First-principles data

* tetragonal Ba₄PbTi₅O₁₅ (space group P4/mmm): r2SCAN volume per atom 12.7 Å^3/atom
* Ba2ZrTiO6 (space group Fm-3m): MACE-MPA-0+D3(BJ) (machine-learned potential) volume per atom 14.0 Å^3/atom
* trigonal Ti₄SSe₆Te (space group P3m1): rev-vdW-DF2 formation energy from the elements -1.15 eV per atom
* zinc-blende GaSb (space group F-43m): PBEsol bulk modulus B 51 GPa [observed: bulk modulus 56 GPa (polycrystal, 298 K)]
* trigonal Cd₂ZnS₂Se (space group P3m1): PBE stiffness matrix element C33 98.59 GPa, stiffness matrix element C44 16.95 GPa
* orthorhombic HfTa₃Si₄ (space group Pmmm): PET-OMAD-S (machine-learned potential) volume per atom 15.8 Å^3/atom
* monoclinic potassium chlorostannate (K₂SnCl₆) (space group P2₁/c), +2.4% biaxial strain parallel to (010), zero out-of-plane strain: r2SCAN (remark: doubtful) reciprocal of the direction-averaged inverse hole effective mass 3.462 mₑ
* monoclinic TaNSe (space group P2₁/c), under uniaxial strain of +1.6% in the [010] direction: PET-MAD-S 1.6 (machine-learned potential) volume per atom 14.7 Å^3/atom
* monoclinic TaNbO₅ (space group P2₁/m), under uniaxial strain of -1.2% in the [010] direction: PBEsol computed direct band gap 2.780 eV
* LiNbO3-type zinc metagermanate (space group R3c): PBEsol volume per atom 9.6 Å^3/atom
* metallic silver (Ag), at 3 gigapascals: LAK density of electronic states g(E) within roughly 0.2 eV on either side of the Fermi level 0.269 states/eV per atom, average Fermi velocity 14.49 10⁵ m/s, intraband plasma frequency ω_p (isotropic average) 9.091 eV, mean ρ_0 × λ over crystal directions 8.886 10⁻¹⁶ Ω m² [observed: Ag (Fm-3m) at ambient pressure: plasma energy 9.2 eV (Drude fit with constant interband permittivity)]
* tetragonal MgZn₃O₄ (space group I4̄2m), +3% (100) biaxial strain: PBE+D3(BJ) computed direct band gap 1.117 eV [observed: MgZn3O4 (alloy, P63mc): band gap 3.83 eV (film, optical absorption)]
* ZrVSi2 (space group R-3m), on the lattice of ZrTaSi2: PBE ρ_0λ within the basal plane 16.21 10⁻¹⁶ Ω m², ρλ figure of merit for c-axis transport 14.24 10⁻¹⁶ Ω m²
* cubic Al₄SbAs₃ (space group P4̄3m), +0.75% (001) biaxial strain: PET-MAD-S 1.6 (machine-learned potential) energy relative to the unstrained structure 0.705 meV atom⁻¹, avg. in-plane stress (+ = tension) 0.657 GPa
* orthorhombic ZrMnNi₂ (space group Amm2): PBEsol formation energy from the elements -0.13 eV per atom
* rhombohedral LuGa₃O₆ (space group R3): r2SCAN electron effective mass m* 0.29 mₑ
* In2GaP3 (space group I-4m2): LDA lowest zone-center optical phonon frequency (negative if imaginary) 63.34 cm^-1
* alpha-strontium disilicide: PET-OMAD-S (machine-learned potential) volume per atom 22.8 Å^3/atom [observed: volume 23.26 Å³/atom (diffraction)]
* trigonal MoWN₂ (space group P3m1): PBEsol density of electronic states g(E) within roughly 0.4 eV on either side of the Fermi level 0.450 states/eV per atom
* orthorhombic CaRhCrO₄ (space group P2₁2₁2₁): PBE+U largest atomic spin magnetic moment 2.250 Bohr magnetons
* monoclinic magnesium titanium trioxide (MgTiO₃) (space group C2/c), in the unit cell of MgGeO₃: PBE computed direct band gap 3.584 eV [observed: unstrained MgTiO3 (R-3): band gap 3.7 eV (298 K)]
* TiBrCl (space group P4/nmm): LDA reciprocal of the direction-averaged inverse hole effective mass 1.725 mₑ, largest atomic spin magnetic moment 2.124 Bohr magnetons
* tetragonal LaAgPbSb (space group P4/nmm), +4.5% (110) biaxial strain: LDA density of electronic states g(E) within roughly 0.2 eV on either side of the Fermi level 0.529 states/eV per atom, energy relative to the unstrained structure 33.37 meV atom⁻¹, avg. in-plane stress (+ = tension) 4.310 GPa
* cubic Si₅Ge₃ (space group P4̄3m), -2.25% strain along [110], no Poisson relaxation: PBEsol lowest zone-center optical phonon frequency (negative if imaginary) 86.98 cm^-1